Calculated properties

wurtzite InN (P63mc), -4.5% biaxial strain in the (10-10) plane / HSE06 / calculated electronic band gap 0.73 eV; vs measured: unstrained InN (P63mc): band gap = 0.69 eV
CaZrO3 (P4mm) / HSE06@PBE / calculated electronic band gap 5.23 eV
In3GaO6 (R3, no. 146), -2.4% biaxial strain in the (0001) plane, other dimensions held / HSE06 / calculated electronic band gap 3.46 eV
HfSnS4 (P-3m1, no. 164) / GW (G0W0 from PBE) / calculated electronic band gap 1.82 eV
WMoSe4 (P-6m2, no. 187) / HSE06@PBE / calculated electronic band gap 1.31 eV; vs measured: Mo0.5W0.5Se2 (monolayer, P63/mmc): optical gap = 1.63 eV (monolayer, 12 K, photoluminescence)
Sn2Si2CGe3 (Amm2), +1% uniaxial strain along [010] / PBEsol / calculated electronic band gap 0.00 eV
ScGe2SbTe5 (P3m1), +2.25% shear strain between [11-20] and [0001] / PBE / calculated electronic band gap 0.40 eV
karelianite (V2O3) / HSE06 / calculated electronic band gap 0.00 eV; vs measured: V2O3 (phase not stated): band gap = 0.6 eV (approximate, insulating phase below about 150 K)
alpha-quartz SiO2 (P3221, no. 154), +1% biaxial strain in the (0001) plane / PBE+D3(BJ) / calculated electronic band gap 5.86 eV; vs measured: unstrained SiO2 (quartz, P3121): band gap = 9.0 eV (approximate)
Pb3ZrTi2O9 (P4/mmm, no. 123) / PBEsol0 / calculated electronic band gap 3.56 eV
PbSrNF (R3m, no. 160) / HSE06@PBE / calculated electronic band gap 2.36 eV
Sn2HfTiO6 (Fm-3m) / HSE06 / calculated electronic band gap 2.71 eV